Calculated properties

Formula, Symmetry, System, Method, Remark, Result, observed
BaScIr₆Si₄, P6/mmm, -, RPBE, doubtful, density of states N(E) averaged over approximately EF ± 0.4 eV 0.335 states/eV per atom, -
Ta₃WMo₄N₄, P4mm, "biaxial ε∥ = +0.75%, (001) plane", PBEsol, -, density of states N(E) averaged over approximately EF ± 0.4 eV 0.324 states/eV per atom; strain energy Es 2.662 meV atom⁻¹; average in-plane stress (tensile positive) 4.768 GPa, -
Bi₂Se, P3̄m1, "biaxially strained by +1% in the (0001) plane, cell otherwise fixed", r2SCAN+D3(BJ), -, density of states N(E) averaged over approximately EF ± 0.4 eV 0.509 states/eV per atom; average in-plane stress (tensile positive) 0.929 GPa, -
ordered VMoS₀.₅Se₃.₅, P3m1, at the lattice parameters of Nb₂Mo₂SSe₇, r2SCAN+rVV10, -, density of states N(E) averaged over approximately EF ± 0.4 eV 0.168 states/eV per atom; spin polarization near EF 16.35 %; largest on-site spin moment 1.173 μB, -
Ga₂AlN₂P, P3m1, "biaxial ε∥ = +1.5%, (0001) plane", r2SCAN, -, density of states N(E) averaged over approximately EF ± 0.4 eV 0.045 states/eV per atom; strain energy Es 5.478 meV atom⁻¹; average in-plane stress (tensile positive) 4.133 GPa, -
fcc cobalt, -, -, PBE, doubtful, density of states N(E) averaged over approximately EF ± 0.4 eV 2.284 states/eV per atom, -
MnTe2, Pa-3, -, PBEsol, -, density of states N(E) averaged over approximately EF ± 0.4 eV 0.748 states/eV per atom; spin polarization near EF -23.90 %; largest on-site spin moment 3.433 μB, "ordered moment 5 μB (cubic, for Mn, 4.2 K)"
W3Mo3Co7, R3m, +1% uniaxial strain along [0001], PBEsol, -, "density of states N(E) averaged over approximately EF ± 0.4 eV 1.144 states/eV per atom; spin polarization near EF -5.13 %; largest on-site spin moment 0.921 μB; strain energy Es 1.850 meV atom⁻¹; σ (uniaxial, tension positive) 4.829 GPa", -
TiNb₃C₂N₂, P3m1, "biaxially strained by +1% in the (0001) plane, cell otherwise fixed", PBE, -, density of states N(E) averaged over approximately EF ± 0.4 eV 0.540 states/eV per atom; strain energy Es 4.337 meV atom⁻¹; average in-plane stress (tensile positive) 6.327 GPa, -
Pd8Ge3Si, Pmm2, on the lattice of Ni8Ge3Si, PBEsol, -, density of states N(E) averaged over approximately EF ± 0.4 eV 0.322 states/eV per atom, -
spinel nickel chromite, Fd3̄m, "-2.25% [001] uniaxial strain, lateral dimensions fixed", LDA, -, density of states N(E) averaged over approximately EF ± 0.4 eV 0.606 states/eV per atom; spin polarization near EF 81.77 %; largest on-site spin moment 2.506 μB, "unstrained NiCr2O4 (Fddd): ordered moment 1.83 μB (for Ni, 2 K, neutron powder diffraction)"
MgRuO₃, C2/c, -, PBE, -, density of states N(E) averaged over approximately EF ± 0.4 eV 0.436 states/eV per atom; spin polarization near EF -55.71 %; largest on-site spin moment 1.684 μB; relative total energy (R3̄ phase taken as zero) 59.71 meV atom⁻¹, -
Sr₂ZrRuO₆, P4/mbm, uniaxial strain ε = +2% along [110], r2SCAN, -, density of states N(E) averaged over approximately EF ± 0.4 eV 0.364 states/eV per atom, -
ordered Ta₀.₈₇₅Nb₀.₁₂₅C, C2/m, "biaxial ε∥ = +2%, (001) plane", PBEsol, -, density of states N(E) averaged over approximately EF ± 0.4 eV 0.331 states/eV per atom, -
Os2B3C, Pmn21, at 12 GPa, LDA, -, density of states N(E) averaged over approximately EF ± 0.4 eV 0.363 states/eV per atom, -
RhCu, Pmma, -, PBE, -, density of states N(E) averaged over approximately EF ± 0.4 eV 1.253 states/eV per atom; spin polarization near EF -16.44 %; largest on-site spin moment 0.647 μB; ΔE vs. P6̄m2 order 23.24 meV atom⁻¹, -